DFT results

Formula; Space group; Case; Functional; Remark; Result; expt.
TiW2NbS8; P3m1, trigonal; biaxially strained by -1% in the (0001) plane; DFT-PBE; -; DOS within ~0.4 eV of E_F 0.287 states/eV per atom; -
CuC5N3H4S; P2_1, monoclinic; (001)-plane biaxial strain: +1%, cell clamped out of plane; PBE+D3(BJ); -; "strain energy 0.137 meV/atom; average in-plane normal stress (+ tensile, − compressive) 0.516 GPa"; -
Sr2BiNbO6; Amm2, orthorhombic; -; DFT (r2SCAN); -; effective mass of electrons 0.84 m_0; -
molybdenum ditelluride; -; sheet; DFT (r2SCAN); -; ionization potential 5.06 eV; -
ruthenium diboride; Pmmn, orthorhombic; ε_[001] = +2%, uniaxial; optB88-vdW; -; frequency of the lowest Γ-point optical mode (negative values denote imaginary frequencies) 128.8 cm-1; -
spinel MnRh2O4; -; biaxially strained by +1.2% in the (001) plane; DFT-PBEsol; -; mean atomic volume 11.2 A^3/atom; -
ZrHfGe2Si2; C2, monoclinic; -2.25% [001] uniaxial strain, lateral dimensions fixed; WC; -; calculated E_g 0.00 eV; -
nickel; Fm-3m, cubic; -; DFT-PBE; -; net magnetization 0.63 μ_B/atom; saturation moment per atom 0.62 μB (0 K)
Sr2HfTiO6; I4/m; +2% uniaxial strain along [110], other dimensions held; MACE-MPA-0 (machine-learned potential); -; "strain energy 4.407 meV/atom; σ (uniaxial, tension positive) 5.240 GPa"; -
α-quartz silica; P3_221, trigonal; biaxially strained by -1% in the (0001) plane; GLLB-SC; -; calculated lowest direct bandgap 10.06 eV; unstrained SiO2 (P42/mnm): optical gap 8.75 eV (single crystal, 290 K, optical absorption threshold)
InGaAl2O6; Cm, monoclinic; -; DFT-PBE; -; direction-averaged hole mass m_h (harmonic mean) 3.234 m_0; -
Mo2SeTe3; P3m1; at 2 GPa; rev-vdW-DF2; -; mean atomic volume 23.0 A^3/atom; -
tantalum carbide; P6_3/mmc, hexagonal; -; revPBE; -; formation energy per atom -0.48 eV atom⁻¹; TaC (Fm-3m): formation enthalpy -142 kJ/mol (298 K)
In2GaAlN4; P3m1, trigonal; biaxially strained by +1.6% in the (0001) plane; DFT-PBEsol; -; "direction-averaged hole mass m_h (harmonic mean) 0.271 m_0; strain energy 6.009 meV/atom; average in-plane normal stress (+ tensile, − compressive) 4.619 GPa"; -
zirconium silicate; F-43m, cubic; -; DFT (r2SCAN); doubtful; direction-averaged hole mass m_h (harmonic mean) 2.111 m_0; -
In2Ga2Al3P7; I-4m2, tetragonal; -; PBE0; -; calculated E_g 2.91 eV; -
Li2CuClBr2; P3m1, trigonal; -; PET-OMat-S (machine-learned potential); -; formation energy per atom -1.23 eV atom⁻¹; -
Cu3Au-type AuAg3; -; -; DFT-PBEsol; -; "DOS within ~0.2 eV of E_F 0.261 states/eV per atom; VRH shear modulus G 35.68 GPa; modulus of elasticity (Hill average) 98.23 GPa; C11 158.9 GPa; C12 119.5 GPa; C44 53.10 GPa"; -
Zr2Fe2AsI; R3m, rhombohedral; -; DFT (r2SCAN); -; calculated lowest direct bandgap 0.926 eV; -
tetragonal TlInTe2; I4/mcm; +4.5% shear strain between [100] and [001]; GLLB-SC; -; direction-averaged hole mass m_h (harmonic mean) 0.475 m_0; -
In2GaBN4; Cm, monoclinic; -; DFT-PBE; -; "density 6.269 g/cm3; mean nearest-neighbour (NN) spacing 1.815 angstrom; unit cell dimension a 11.67 angstrom; length of lattice vector b 3.244 angstrom; c lattice constant 5.680 angstrom; β (conventional cell) 115.5 deg"; -
W4SSe6Te; Cm, monoclinic; -; GFN1-xTB (tight binding); -; direction-averaged hole mass m_h (harmonic mean) 0.869 m_0; -
MnMgCl2Br2; C2/m, monoclinic; -; DFT (LDA); doubtful; effective mass of electrons 1.32 m_0; -
ScSb3Se2Te4; R3m, rhombohedral; -; PBE+D3(BJ); -; mean atomic volume 28.9 A^3/atom; -
Cs2Te; Fdd2; -; DFT (LDA); -; ΔE relative to P63/mmc 63.11 meV/atom; -
InPS4; I-4, tetragonal; -; DFT-PBE; -; "VRH shear modulus G 10.83 GPa; modulus of elasticity (Hill average) 26.59 GPa; C11 29.71 GPa; C12 2.18 GPa; C13 14.63 GPa"; C11 43.8 GPa (Brillouin scattering), C12 8.9 GPa (Brillouin scattering), C13 23.8 GPa (Brillouin scattering)
RuPt2NiGe4; Pm, monoclinic; -; DFT-PBE; -; mean atomic volume 16.0 A^3/atom; -
Li5In4; P-3m1, trigonal; ε_[11-20] = +0.8%, uniaxial; DFT-PBEsol; -; "DOS within ~0.2 eV of E_F 0.167 states/eV per atom; strain energy 0.176 meV/atom; σ (uniaxial, tension positive) 0.509 GPa"; -
Hf2TaS3Se3; P3m1, trigonal; biaxially strained by -2.4% in the (0001) plane; PBE+D3(BJ); -; calculated E_g 0.00 eV; -
cubic perovskite LaNiO3; -; at 3 GPa; MACE-MPA-0 (machine-learned potential); -; mean atomic volume 11.5 A^3/atom; LaNiO3 (R-3c) at ambient pressure: volume 11.25 Å³/atom (diffraction)
NaPF6; R-3; -; DFT (LDA); -; frequency of the lowest Γ-point optical mode (negative values denote imaginary frequencies) 110.3 cm-1; -
hafnium diselenide; P2_1/c, monoclinic; biaxially strained by -2% in the (100) plane; DFT (r2SCAN); doubtful; "mean electronic dielectric constant ε_∞ 11.79; mean long-wavelength refractive index 3.434"; unstrained HfSe2 (P-3m1): electronic permittivity 7.25 (in the basal plane, FTIR micro-reflectance), refractive index 2.84 (at 589 nm, only one index listed)